Crystal  Symmetry  System  measured  Method  V/N [Å^3/atom]
Sr4Al2Ti2O11  #139  -  -  r2SCAN meta-GGA  11.9
TlSrHfTaO6  #216  -  -  r2SCAN meta-GGA  13.6
CrTcSbO6  #113  -  -  r²SCAN+U  10.9
trigonal K2GeF6  -  -  volume = 14.13 Å³/atom (diffraction)  DFT (PBE)  15.3
Cs3Pd(CN)3  P-62m  -  -  r2SCAN meta-GGA  27.8
Gd2O2(CN2)  P-3m1  -  -  DFT (PBE)  14.8
KSnCl3  #198  -  -  r²SCAN+rVV10  33.3
Cu2BeGeTe4  #82  -  -  r²SCAN+rVV10  25.2
EuSbO4  #13  -  -  r2SCAN meta-GGA  13.2
double perovskite Ba2InNbO6  -  -  -  HSE06 hybrid DFT  14.2
K3LuCl6  #14  -  -  DFT (PBE)  31.8
TaNi6Al  P63/mmc  no spin  -  r²SCAN+rVV10  11.3
ZnBe4O5  #4  -  -  r2SCAN meta-GGA  7.7
SrSO4  #88  -  SrSO4 (Pnma): volume = 12.83 Å³/atom (diffraction)  r2SCAN meta-GGA  12.8
Pt5SbTe3Se  #160  -  -  r2SCAN meta-GGA  22.5
NaCuSe  #129  -  volume = 19.11 Å³/atom (diffraction)  r²SCANh  18.7
TiNbCo2  #225  -  -  r2SCAN meta-GGA  14.0
HfGeF8  #15  -  -  r²SCAN+rVV10  11.7
BiHg3I3  #160  -  -  r²SCAN+rVV10  38.6
Li12Zn5Al3  #160  -  -  DFT (PBE)  15.6
LaIrPtSnGe  #129  -  -  DFT (PBE)  21.1
Cs2MnCl6  #225  -  -  r²SCAN+U+rVV10  28.6
DyMn6Ge6  P6/mmm  -  volume = 14.85 Å³/atom (diffraction)  r2SCAN meta-GGA  14.5
Hg2Si2O5  #5  -  -  r²SCANh  17.3